{"formula": "ZnMgSrBaN", "sg": "Pmm2", "case": "superlattice with 2/2 periodicity", "xc": "HSE12", "density of states within about 0.4 eV of the Fermi level [states/eV per atom]": 0.514}
{"formula": "HfVSe4", "sg": "P-3m1", "case": "2 + 2 superlattice", "xc": "HSE06+D3(BJ)", "net magnetic moment [μB/atom]": 0.2}
{"formula": "tetragonal zircon VBiO₄", "observed": "volume 14.63 Å³/atom (diffraction)", "xc": "DFT-r2SCAN", "volume [Å³/atom]": 14}
{"formula": "Ir₂FeCr", "sg": "Pmm2", "xc": "PBEsol+DMFT", "largest lasting moment of a d shell in the paramagnet [μB]": 0.458, "largest instantaneous moment of a d shell [μB]": 2.031, "mass enhancement of the quasiparticles": 1.385}
{"formula": "In₄AuAg", "sg": "P-6m2", "case": "superlattice with 1/1 periodicity", "xc": "HSE12s", "volume [Å³/atom]": 23}
{"formula": "Ni₃Ir₂", "sg": "I4/mmm", "xc": "DFT-PBEsol", "density of states within about 0.4 eV of the Fermi level [states/eV per atom]": 1.560}
{"formula": "MoTaC₂", "sg": "P-6m2", "case": "superlattice with 1/1 periodicity", "xc": "rSCAN", "formation energy [eV/atom]": -0.3}
{"formula": "kotulskite (PdTe)", "sg": "P6₃/mmc", "xc": "DFT (LDA)", "density of states within about 0.4 eV of the Fermi level [states/eV per atom]": 0.533}